First-principles data

Cd4OS3 (Pmn21), -3% uniaxial strain along [100]; SevenNet-l3i5 (machine-learned potential); volume: 23.3 Å³/atom
ilmenite-type cadmium metastannate, -2.4% uniaxial deformation along [1-100]; PBEsol; volume: 12.9 Å³/atom
orthorhombic IrSiP (Pmn2<sub>1</sub>, no. 31); PBEsol; volume: 15.0 Å³/atom
hcp aluminium, -1.6% uniaxial deformation along [0001]; HSE06 (remark: doubtful: the k-mesh, or the interpolation on it, may be too coarse); volume: 16.3 Å³/atom; vs observed: unstrained Al (Fm-3m): volume 16.60 Å³/atom (diffraction)
trigonal PtTe<sub>2</sub>O<sub>6</sub>F<sub>2</sub> (P-3, no. 147); rev-vdW-DF2; volume: 14.4 Å³/atom
orthorhombic SrBiF<sub>5</sub> (Immm, no. 71); r2SCAN; volume: 21.2 Å³/atom
ZrPd8 (I4/mmm), at 8 GPa; PBEsol; volume: 14.5 Å³/atom
Sc3VO6 (R3); SevenNet-l3i5 (machine-learned potential); volume: 11.7 Å³/atom
trigonal SrScPt<sub>2</sub>Ga<sub>2</sub> (P-3m1, no. 164); PBEsol; volume: 20.2 Å³/atom
trigonal Ta<sub>2</sub>WMoCo<sub>8</sub> (P3m1, no. 156); r2SCAN+rVV10; volume: 12.4 Å³/atom
cubic K<sub>2</sub>LiGaF<sub>6</sub> (Fm-3m, no. 225), 2.5 GPa; r2SCAN; volume: 11.9 Å³/atom
monoclinic La<sub>6</sub>As<sub>2</sub>SbBi<sub>3</sub> (C2/m, no. 12); r2SCAN; volume: 34.1 Å³/atom
rhombohedral Mn<sub>2</sub>Pb<sub>3</sub>Se<sub>3</sub>Te<sub>2</sub> (R-3m, no. 166); r2SCAN; volume: 27.5 Å³/atom
spinel ZnTi<sub>2</sub>O<sub>4</sub>, biaxial ε<sub>∥</sub> = -2%, (111) plane; PBEsol; volume: 10.5 Å³/atom
K2CeCu2S4 (C2/m); r2SCAN; volume: 22.5 Å³/atom
Mo5W4Al (P4/mmm); PBEsol; volume: 15.4 Å³/atom
ZnInGeAs3 (Cm), -1.5% biaxial strain in the (001) plane; PBEsol; volume: 23.9 Å³/atom
triclinic disilver dimolybdate (Ag<sub>2</sub>Mo<sub>2</sub>O<sub>7</sub>) (P-1, no. 2); SevenNet-0 (machine-learned potential); volume: 14.8 Å³/atom; vs observed: volume 13.36 Å³/atom (diffraction)
CaPt6B2 (P6/mmm), at 3 GPa; rMS-RPBEl; volume: 16.0 Å³/atom
tetragonal AgTl<sub>5</sub> (I4/mcm, no. 140); PET-OMat-S (machine-learned potential); volume: 30.2 Å³/atom
orthorhombic C<sub>4</sub>H<sub>6</sub>I<sub>2</sub>N<sub>2</sub>Zn (Cmcm, no. 63); r2SCAN+D3(BJ); volume: 16.9 Å³/atom; vs observed: volume 17.37 Å³/atom (220 K, diffraction)
tetragonal carbon bisulfide (CS<sub>2</sub>) (P4<sub>2</sub>/mnm, no. 136); r2SCAN+rVV10; volume: 26.2 Å³/atom
cubic CuInSn (F-43m, no. 216), -1% uniaxial deformation along [100]; PBEsol; volume: 21.0 Å³/atom
rhombohedral Ti<sub>2</sub>Ag<sub>5</sub> (R-3m, no. 166), 3 GPa; r2SCAN; volume: 16.9 Å³/atom